DFT results

1. LaNi2Sn2 (space group I4/mmm): DFT-r2SCAN calculated E_g^SOC 0.00 eV
2. La6Co2Sb (space group Immm): DFT-r2SCAN calculated E_g^SOC 0.00 eV
3. PdTe (space group Imm2): DFT-r2SCAN calculated E_g^SOC 0.00 eV [expt.: PdTe (NiAs type, P63/mmc): band gap 0 eV (a metal, no gap)]
4. RhBi2 (space group No. 58): r2SCAN+rVV10 calculated E_g^SOC 0.00 eV [expt.: RhBi2 (phase not stated): band gap 0 eV (a metal, no gap)]
5. K7OI4 (space group No. 12): r2SCAN+rVV10 calculated E_g^SOC 0.00 eV
6. PtTe (space group No. 166): DFT-HSE06 calculated E_g^SOC 0.00 eV [expt.: band gap 0 eV (a metal, no gap)]
7. CaPt2Au4 (space group No. 139): DFT-r2SCAN calculated E_g^SOC 0.00 eV
8. Cu5IrCl12 (space group No. 12): r2SCAN+U+rVV10 calculated E_g^SOC 0.00 eV
9. Zr2GaSb3 (space group P-4m2): DFT-r2SCAN calculated E_g^SOC 0.00 eV
10. Y3PdAu2In3 (space group No. 189): DFT-r2SCAN calculated E_g^SOC 0.00 eV
11. BiCuSe3 (space group No. 12): r2SCAN+rVV10 calculated E_g^SOC 0.00 eV
12. Pt2Ag3Au4 (space group No. 12): DFT-r2SCAN calculated E_g^SOC 0.00 eV
13. Ta5Mo4Fe (space group No. 123): DFT-r2SCAN calculated E_g^SOC 0.00 eV
14. Sr2AuTe (space group Cmcm): DFT-HSE06 calculated E_g^SOC 0.00 eV
15. TaNbZn (space group No. 67): DFT-r2SCAN calculated E_g^SOC 0.00 eV
16. BaCuUS4 (space group No. 11): DFT-r2SCAN calculated E_g^SOC 0.05 eV